DFT results

We ran PBEsol0 on SnSiO4 (P21) and found that its computed bandgap energy is 4.90 eV.
We ran HSEsol on the (10-10) surface plane of InN (indium nitride) (film 9.3 angstroms in thickness) and found that its computed bandgap energy is 0.98 eV. Measurements on bulk InN (P63mc) find a band gap of 0.7 eV (photoluminescence).
We ran PBE0@PBE on the (100) surface plane of Al2SeS (Pmn21) (film 11.2 angstroms in thickness) and found that its computed bandgap energy is 2.61 eV.
When the (100) surface plane of TiSi (titanium silicide) (Cmmm) (film 7.2 angstroms in thickness) is calculated with r²SCAN+rVV10, the computed bandgap energy is 0.00 eV. When bulk TiSi (Pnma) is measured, the band gap is 0 eV (metallic, no gap).
We ran PBEsol on the (11-20) surface of KO3Cl phase II (R3m) (14.3 Å film) and found that its computed bandgap energy is 5.16 eV. As measured, bulk KO3Cl (P21/m) has a band gap of 8.0 eV (reflection and photoemission yield spectra).
We ran LDA on strontianite (SrCO3) (Pnma) and found that its computed bandgap energy is 4.29 eV.
We ran PBEsol on GeZrO4 (Cmmm) and found that its computed bandgap energy is 1.34 eV.
When SnGe3 (tin germanide) (R3m) is calculated with r²SCAN+rVV10, the computed bandgap energy is 0.00 eV.